GeSb2Te4 (space group R-3m), neutral Ge-on-Te antisite (next to 3 Sb and 3 Te), 28-atom cell / GGA-PBE / D(E) averaged from about 0.4 eV below to about 0.4 eV above EF: 0.432 states/eV per atom
HfTiS2Se2 (space group Pm), sheet, 1 layer / PBE+D3(BJ) / mean distance to the closest neighbouring atom: 2.494 Å / vertical distance between the top and bottom atoms: 3.198 Å / a-axis length: 3.556 Å / cell parameter along the b axis: 6.159 Å
rock-salt LaSe (space group Fm-3m), (110) surface, 6.4 Å film / rev-vdW-DF2 / calculated band-gap energy: 0.00 eV [measured: bulk LaSe (NaCl type, Fm-3m): band gap = 0 eV (a metal, no gap)]
Hf₃Zr₂S₃Se₇ (space group P3m1) / HSE06@PBE / calculated largest spacing between adjacent energy levels near the Fermi level: 1.061 eV / calculated E_LUMO − E_HOMO: 1.061 eV
GaAlO₃(112̄0) surface (space group R3c), 9.9 Å slab / DFT-LDA / calculated band-gap energy: 2.07 eV [measured: GaAlO3 (alloy, R-3c): band gap = 6.45 eV (film, XPS energy-loss onset)]
HfTaNb₂C₄ (space group Cmmm), O_C (next to 2 Hf, 2 Nb and 2 Ta), 25% O substitution / r2SCAN meta-GGA / a-axis length: 6.358 Å / cell parameter along the b axis: 9.110 Å / lattice parameter c: 3.180 Å / average distance from the dopant site to its 6 nearest neighbors: 2.358 Å / lattice volume change on a per-atom basis: 0.262 %
Si, Liᵢ×, 54 atoms per supercell / r2SCAN meta-GGA / maximum atomic displacement in the host lattice: 0.076 Å
CoNi₃Si₈ (space group Pm3̄m), Coᵢ×, 24 atoms per supercell / GGA-PBEsol / D(E) averaged from about 0.4 eV below to about 0.4 eV above EF: 0.235 states/eV per atom